Computed values

Compound & Symmetry & System & measured & Functional & Remark & Result \\
\hline
SrClF (strontium fluorochloride) & F-43m & - & SrClF (P4/nmm): volume = 19.74 Å³/atom (diffraction) & PBEsol & - & cell volume per atom 22.4 Å3/atom \\
B2AlP2As & P3m1 & - & - & PBE & - & cell volume per atom 14.9 Å3/atom \\
AsBGaSb & R3m & (0001) biaxial strain, ε = +2.4% & - & r²SCAN & without LO-TO splitting & ω_max(Γ) 605 1/cm \\
AlN (aluminum nitride) & - & uniaxially strained by +0.75% along [11-20] & - & PET-MAD-S 1.6 (machine-learned potential) & - & energy relative to the unstrained structure 0.620 meV per atom; σ_uniaxial (tensile > 0) 2.482 GPa \\